Computed values

crystal; symmetry; system; theory; remark; result; expt.
InSbS3; Cmc2_1, #36; -; DD-r2SCANH+SOC; -; calculated smallest direct gap 1.865 eV; -
Sc2Te3; R-3c; -; DFT-r2SCAN; doubtful; mean electron mass 0.75 electron masses; -
AlSiTe3; C2/m, #12; -; DFT (LDA); doubtful: it includes the strain energy of another functional's geometry; energy of formation -0.25 eV per atom; -
Na3SbS2Se2; Fmm2, #42; -; r2SCAN+rVV10; -; mean electron mass 0.77 electron masses; -
Pt7Ir; Fm-3m, #225; -; HSE03; -; density of states within about 0.2 eV of the Fermi level 1.312 states/eV per atom; -
rhombohedral perovskite AlLaO3; -; -; DFT-PBEsol; -; "mean lattice thermal conductivity at 300 K 8.183 W/(m K); lattice thermal conductivity across the c axis at 300 K 7.523 W/(m K); lattice thermal conductivity along the c axis at 300 K 9.502 W/(m K); mean lattice thermal conductivity at 300 K with a single isotope of each element 8.190 W/(m K)"; thermal conductivity = 9 W/(m K) (295 K), thermal conductivity = 0.32 W/(cm K) (single crystal, substrate at superconducting YBCO bolometer operating temperature)
Co2ScCSi; Fmm2, #42; -; BLYP; -; density of states within about 0.4 eV of the Fermi level 0.615 states/eV per atom; -
SnZnCu2S2Te2; Fmm2, #42; under 2 GPa; DFT-PBEsol; without LO-TO splitting; top optical phonon 297 cm⁻¹; -
ordered Sn0.5Ge0.5; P3m1, #156; -; MACE-MPA-0+D3(BJ) (machine-learned potential); -; lowest optical phonon at the zone centre (negative if imaginary) 35.46 cm⁻¹; -
In7NSb6; R3m, #160; -; SevenNet-l3i5 (machine-learned potential); without LO-TO splitting; top optical phonon 511 cm⁻¹; -
MgAs2; I4_122, #98; under 4 GPa; DD-RSH-CAM; -; calculated band gap 1.47 eV; -
ordered Sc0.6Ga0.4N; C2/m, #12; -; PET-MAD-S 1.6 (machine-learned potential); -; lowest optical phonon at the zone centre (negative if imaginary) 79.98 cm⁻¹; -
InGaSe2Te; Cm; -; PET-OMat-S+D3(BJ) (machine-learned potential); -; lowest optical phonon at the zone centre (negative if imaginary) 13.54 cm⁻¹; -
wurtzite Si0.5Ge0.5; P6_3mc, #186; -; GFN1-xTB (tight binding); without LO-TO splitting; top optical phonon 333 cm⁻¹; Si0.5Ge0.5 (diamond-type random alloy, Fd-3m): highest zone-centre phonon = 490 cm⁻¹ (film, 300 K, Raman scattering)
GaIrBe4; F-43m, #216; -; DFT-PBEsol; doubtful: the gap is so narrow that the bands may be inverted; hole mass (harmonic mean over directions) 0.225 m_e; -
VTaSi2P2; P4mm, #99; -; DFT-PBEsol; -; calculated band gap 0.00 eV; -